We ran PBEsol on NbO$_{6}$Pb$_{2}$Sn (space group Pmm2, no. 25) and found that its atomic volume is 13.8 Å³/atom.
We ran rigid-ion Morse (force field) on AlO$_{3}$Sc (space group R32, no. 155) (+1.2% [0001] uniaxial strain) and found that its atomic volume is 10.2 Å³/atom. As measured, unstrained AlO3Sc (Pnma) has a volume of 9.30 Å³/atom (diffraction).